{"formula": "Ca2HN", "sg": "P-3m1", "lab value": "Ca2HN (Fd-3m): volume = 16.28 Å³/atom (293 K, diffraction)", "xc": "DFT-PBEsol", "volume [Å³/atom]": 15.9}
{"formula": "TaMo5", "sg": "Cmmm", "case": "(010) surface, 20.2 Å film", "xc": "PW91", "remark": "doubtful: it includes the strain energy of another functional's geometry", "surface energy [J/m2]": 2.92}
{"formula": "AlCu", "sg": "P-6m2", "case": "(11-20) face, 12.4 Å film", "xc": "EAM (force field)", "surface energy [J/m2]": 1.42}
{"formula": "PbSnSTe", "sg": "R3m", "case": "(11-20) surface, 8.6 Å film", "xc": "DFT-HSE06", "calculated band gap [eV]": 1.30}
{"formula": "GeS2Sn", "sg": "Pmc21", "xc": "rev-vdW-DF2", "lattice constant a [Å]": 3.842, "lattice constant b [Å]": 4.329, "lattice constant c [Å]": 10.90, "density [g/cm³]": 4.682, "mean distance to the nearest neighbour [Å]": 2.499, "mean spacing of the layers [Å]": 5.448}
{"formula": "fluorite-type F2Sr", "lab value": "volume = 16.26 Å³/atom (diffraction)", "xc": "DFT-r2SCAN", "volume [Å³/atom]": 16.2}
{"formula": "alpha-CsO4Re", "case": "(001) face, 11.0 Å film", "xc": "DFT-r2SCAN", "electron affinity [eV]": 3.20}
{"formula": "SSb2SeTe", "sg": "R3m", "case": "two-dimensional crystal, 2 layers", "xc": "PBE+D3(BJ)", "hole mass (harmonic mean over directions) [m_e]": 0.355}
{"formula": "BiGe2SbTe5", "sg": "Cm", "case": "(010) face, 6.1 Å film", "xc": "DFT-PBEsol", "mean distance to the nearest neighbour [Å]": 2.762, "distance between the film's outermost nuclei [Å]": 3.631, "shortest distance between two atoms [Å]": 2.678}
{"formula": "B2 AlNi", "case": "(110) face, 14.2 Å film", "lab value": "bulk AlNi (CsCl structure, Pm-3m): band gap = 0 eV (metallic, no gap)", "xc": "DFT-PBEsol", "calculated band gap [eV]": 0.00}
{"formula": "Co2NiSi6", "sg": "I4/mmm", "case": "(100) face, 5.6 Å film", "xc": "DFT-PBEsol", "work function [eV]": 4.95}
{"formula": "CuZn", "sg": "P4/mmm", "lab value": "CuZn (Pm-3m): volume = 12.77 Å³/atom (diffraction)", "xc": "PET-OMat-S (machine-learned potential)", "volume [Å³/atom]": 13.0}
{"formula": "Pt3SSe5", "sg": "R3", "case": "two-dimensional crystal, 3 layers", "xc": "PBE+D3(BJ)", "remark": "doubtful", "work function [eV]": 4.92}
{"formula": "NiPtTe2", "sg": "P-3m1", "case": "neutral Pt-on-Ni antisite defect, 36-atom cell", "xc": "DFT-PBE", "mean outward shift of the defect site's first shell of neighbours [Å]": 0.070, "largest shift of a host atom [Å]": 0.095}
{"formula": "CsCl-type OsTi", "case": "neutral missing Ti atom, 32-atom cell", "xc": "DFT-PBE", "density of states within about 0.4 eV of the Fermi level [states/eV per atom]": 0.393}
{"formula": "O4TiW", "sg": "I-4m2", "case": "(100) face, 7.8 Å film", "xc": "DFT-r2SCAN", "remark": "doubtful", "density of states within about 0.2 eV of the Fermi level [states/eV per atom]": 0.123}
{"formula": "Ge2Se3Sn", "sg": "P3m1", "case": "(11-20) face, 4.0 Å film", "xc": "DFT-PBE", "remark": "doubtful: it includes the strain energy of another functional's geometry", "surface energy [J/m2]": 0.12}
{"formula": "WC-type NNb", "sg": "P-6m2", "case": "(11-20) face, 7.3 Å film", "lab value": "NNb (phase not stated): work function = 3.92 eV", "xc": "r2SCAN+rVV10", "work function [eV]": 4.22}
{"formula": "Al3As6GaIn2", "sg": "Cm", "xc": "DFT-PBEsol", "formation energy [eV/atom]": -0.32}
{"formula": "CoCuSi2", "sg": "Pmc21", "xc": "PET-OMat-S (machine-learned potential)", "remark": "doubtful: it relaxed to a cell whose proportions differ from the given one's by over 8%", "shear modulus (Hill average) [GPa]": 59.07, "Young's modulus (Hill average) [GPa]": 155.8, "Poisson's ratio (Hill average)": 0.319}
{"formula": "CSi2", "sg": "Imm2", "case": "(100) face, 8.0 Å film", "xc": "RPBE", "surface energy [J/m2]": 1.50}
{"formula": "MnNi2P2Sc", "sg": "Pmc21", "case": "(010) face, 20.6 Å film", "xc": "DFT-r2SCAN", "density of states within about 0.2 eV of the Fermi level [states/eV per atom]": 0.428, "spin polarisation near the Fermi level [%]": 26.01, "largest spin moment on one atom [μB]": 3.549}
{"formula": "w-BN", "case": "(11-20) face, 6.4 Å film", "xc": "WC", "ionization energy [eV]": 6.53}
{"formula": "CuO", "sg": "P42/mmc", "case": "(101) face, 5.0 Å film", "xc": "PBE+D3(BJ)", "remark": "doubtful: it includes the strain energy of another functional's geometry", "surface energy [J/m2]": 0.84}
{"formula": "HfSiC2", "sg": "R3m", "case": "(11-20) surface, 8.3 Å film", "xc": "HSE06@PBE", "electron affinity [eV]": 2.73}
{"formula": "zinc-blende GaP", "case": "(110) face, 11.5 Å film", "lab value": "ionisation energy = 5.95 eV ((110) face)", "xc": "PBEsol+D3", "ionization energy [eV]": 5.33}
{"formula": "MoW2", "sg": "I4/mmm", "case": "(001) face, 9.4 Å film", "xc": "WC", "remark": "doubtful: it includes the strain energy of another functional's geometry", "surface energy [J/m2]": 4.40}
{"formula": "CaF2", "sg": "Fm-3m", "case": "Se on the F site, 1 in 16", "xc": "DFT (LDA)", "remark": "doubtful: it includes the strain energy of another functional's geometry", "substitution energy [eV]": 9.00}
{"formula": "CuIrNi2", "sg": "Pmmm", "case": "(110) face, 6.4 Å film", "xc": "DFT-PBE", "density of states within about 0.2 eV of the Fermi level [states/eV per atom]": 1.555, "spin polarisation near the Fermi level [%]": -24.40, "largest spin moment on one atom [μB]": 0.709}
{"formula": "spinel CdS4Tm2", "xc": "MACE-MPA-0 (machine-learned potential)", "volume [Å³/atom]": 25.1}
{"formula": "rock-salt ClCs", "case": "(110) face, 12.2 Å film", "lab value": "ClCs (Pm-3m): ionisation energy = 7.71 eV (photoelectric threshold)", "xc": "DFT-PBEsol", "ionization energy [eV]": 5.52}
{"formula": "Heusler Fe2SnTi", "case": "neutral missing Sn atom, 32-atom cell", "xc": "DFT-PBE", "mean outward shift of the defect site's first shell of neighbours [Å]": -0.116, "largest shift of a host atom [Å]": 0.116}